{"formula": "rhombohedral BaBiO3", "sg": "R-3", "xc": "DFT (PBEsol)", "ΔHf [eV/atom]": -1.94}
{"formula": "PuIr2Si2", "sg": "P4/nmm", "case": "+2.25% uniaxial strain along [110], other dimensions held", "xc": "DFT (PBEsol)", "remark": "not the ground state", "DOS near EF (about ±0.2 eV) [states/eV per atom]": 2.153, "DOS spin polarization near EF [%]": 76.61, "highest spin magnetic moment among all atomic sites [μ_B]": 4.794, "total energy per atom referenced to zero strain [meV per atom]": 7.059, "tension-positive uniaxial stress [GPa]": 5.770}
{"formula": "Cd3Hg2S3Te2", "sg": "I-4m2", "xc": "hybrid DFT (HSE06)", "theoretical electronic band gap [eV]": 0.75}
{"formula": "tetragonal LaAgPb2Al", "sg": "I-4m2", "xc": "PET-OMat-S (machine-learned potential)", "ΔHf [eV/atom]": -0.15}
{"formula": "IrFeZn6", "sg": "Pmm2", "xc": "MACE-MPA-0 (machine-learned potential)", "remark": "not the ground state", "bulk modulus B0 [GPa]": 114}
{"formula": "tetragonal MgGe5O6", "sg": "P4mm", "case": "pressure: 3 GPa", "xc": "vdW-DF", "theoretical electronic band gap [eV]": 0.82}
{"formula": "BaPb2GaO4F", "sg": "I4/mcm", "xc": "DFT (PBEsol)", "mh* (harmonic average over directions) [m0]": 0.668}
{"formula": "Cu3Ag2Zn", "sg": "Cmmm", "case": "on the lattice of Au3Ag2Zn", "xc": "DFT (PBEsol)", "theoretical electronic band gap [eV]": 0.00}
{"formula": "orthorhombic CuSnPAs", "sg": "I212121", "xc": "hybrid DFT (HSE06)", "DOS near EF (about ±0.2 eV) [states/eV per atom]": 0.419}
{"formula": "monoclinic Ni4Co4Si3Ge", "sg": "Pm", "xc": "PET-OMat-S (machine-learned potential)", "remark": "without LO-TO splitting", "highest optical phonon frequency at Γ [cm^-1]": 390}
{"formula": "1T-HfSe2", "sg": "P-3m1", "xc": "rev-vdW-DF2", "bulk modulus B0 [GPa]": 35}
{"formula": "monoclinic Al2Ga6P2Sb5As", "sg": "Cm", "xc": "DFT (PBEsol)", "ΔHf [eV/atom]": -0.17}
{"formula": "orthorhombic CdZn3Se3Te", "sg": "Imm2", "xc": "GW (G0W0@r²SCAN)", "theoretical min. direct gap [eV]": 1.637}
{"formula": "orthorhombic Au3InSb2", "sg": "Cmcm", "xc": "rSCAN", "remark": "doubtful: it includes the strain energy of another functional's geometry", "ΔHf [eV/atom]": -0.09}
{"formula": "cubic Rh7Ag", "sg": "Fm-3m", "case": "(001) plane strained biaxially by +2.4%", "xc": "HSEsol", "DOS near EF (about ±0.2 eV) [states/eV per atom]": 0.873, "total energy per atom referenced to zero strain [meV per atom]": 16.23, "average in-plane stress (σxx + σyy)/2 (tensile > 0) [GPa]": 7.871}
{"formula": "tetragonal Mo2Cr3", "sg": "I4/mmm", "xc": "SevenNet-0 (machine-learned potential)", "second-order elastic constant C11 [GPa]": 303.5, "second-order elastic constant C12 [GPa]": 214.1, "second-order elastic constant C13 [GPa]": 196.5, "second-order elastic constant C33 [GPa]": 263.8, "second-order elastic constant C44 [GPa]": -13.51}
{"formula": "monoclinic C2H6Hg", "sg": "P21/c", "case": "pressure: 1.5 GPa", "xc": "rVV10", "remark": "doubtful", "mh* (harmonic average over directions) [m0]": 1.665}
{"formula": "monoclinic VSi2C3", "sg": "Cm", "xc": "SevenNet-l3i5 (machine-learned potential)", "ΔHf [eV/atom]": -0.06}
{"formula": "triclinic C18H10Te4", "sg": "P-1", "case": "pressure: 4.5 GPa", "xc": "vdW-DF3-opt2", "cell volume per atom [A^3/atom]": 10.5}
{"formula": "tetragonal IrRh4", "sg": "I4/m", "xc": "DFT (PBEsol)", "ΔHf [eV/atom]": -0.01}
{"formula": "tetragonal Cs2UO4", "sg": "I4/mmm", "case": "(001) plane strained biaxially by +2.25%", "xc": "r²SCAN+D3(BJ)", "cell volume per atom [A^3/atom]": 21.0}
{"formula": "tetragonal UCoP2", "sg": "I4/mmm", "xc": "HISS", "DOS near EF (about ±0.2 eV) [states/eV per atom]": 0.358, "DOS spin polarization near EF [%]": -43.40, "highest spin magnetic moment among all atomic sites [μ_B]": 1.753}
{"formula": "Lu2V2O7", "sg": "Fd-3m", "case": "on the lattice of Lu2Zr2O7", "experimental value": "unstrained Lu2V2O7 (Fd-3m): ordered moment = 0.95 μB (powder, for V, 5 K, SQUID saturation moment per V)", "xc": "DFT (PBEsol)", "DOS near EF (about ±0.4 eV) [states/eV per atom]": 0.505, "DOS spin polarization near EF [%]": 99.08, "highest spin magnetic moment among all atomic sites [μ_B]": 1.046}
{"formula": "orthorhombic SrMnIrAs2", "sg": "F222", "case": "uniaxial [001] strain of -1.6%", "xc": "DFT (PBEsol)", "magnetic moment per atom [μB per atom]": 0.00}